First-principles data

formula, symmetry, case, functional, remark, result, experimental value
CoPS, "Pmn2_1, orthorhombic", -, r2SCAN+rVV10, -, effective mass of electrons 0.75 m₀, -
Sc5Co4Sn, P4/mmm, -, MACE-MPA-0 (machine-learned potential), -, stiffness matrix element C44 38.19 GPa; ν_VRH 0.301; longitudinal sound velocity vl (polycrystalline) 5.246 km/s; aggregate shear-wave velocity VS 2.798 km/s; Debye temperature (elastic) 363.6 K, -
Mg3N2(11-20) surface, "R-3c, rhombohedral", 5.4 Å film, HSE, -, computed energy gap 1.0 eV, bulk Mg3N2 (Ia-3): band gap 2.8 eV
Mg2Ge2PAs3, C2, -, HSE, -, computed energy gap 1.9 eV, -
SnZrS3Se, "Cm, monoclinic", -, HSE06+D3(BJ), -, computed largest eigenvalue gap in the neighborhood of the Fermi level 0.733 eV; computed energy gap between occupied and unoccupied states 0.733 eV, -
Ir3MgSr2Sb4, "C222, orthorhombic", -, HSE, -, electronic DOS in a window of about ±0.4 eV centered on the Fermi energy 0.384 states/eV per atom, -
Al2CuNi2, "R3m, rhombohedral", -, EAM (force field), doubtful: it relaxed to a cell whose proportions differ from the given one's by over 8%, volume 13 Å³/atom, -
Zr3CP(100) surface, "Cmcm, orthorhombic", 5.2 Å film, r²SCAN, -, surface energy γ 2.5 J/m^2, -
AlCoLa2O6, "R-3, rhombohedral", -, HSE, -, computed energy gap 4.1 eV, -
SnHfGeSiO8, "Imm2, orthorhombic", -, GGA-PBEsol, -, volume 10 Å³/atom, -
Ca4PbGeO8, Cmmm, -, GGA-PBEsol, doubtful: it relaxed to a cell whose proportions differ from the given one's by over 8%, effective mass of electrons 0.45 m₀, -
Cd8S5Te3, "Cm, monoclinic", "neutral S vacancy (V_S) (site 2 of 5), 32-atom cell, from the pure elements", HSE, -, energy of formation 3.0 eV, -